Calculations on Ba4 O1 Se3 in Pm-3m with PBEsol yield a transverse sound velocity v_t of the polycrystalline aggregate of 2.209 km s⁻¹ and an elastic-constant Debye temperature T_D of 229.1 K.

Experimentally, Te1 Zn1 (F-43m) has a Debye temperature of 225 K (from low-temperature elastic constants, on a single crystal). Calculations on Te1 Zn1 in F-43m (-0.5% biaxial strain in the (111) plane) with PBEsol yield a transverse sound velocity v_t of the polycrystalline aggregate of 2.047 km s⁻¹ and an elastic-constant Debye temperature T_D of 225.0 K.

With PBEsol, we obtain for Al2 In1 N3 in P3m1 (-3% biaxial strain in the (0001) plane) a transverse sound velocity v_t of the polycrystalline aggregate of 4.094 km s⁻¹ and an elastic-constant Debye temperature T_D of 604.7 K.

With PBEsol, we obtain for Ba4 O1 S3 in Pm-3m a transverse sound velocity v_t of the polycrystalline aggregate of 2.450 km s⁻¹ and an elastic-constant Debye temperature T_D of 262.5 K.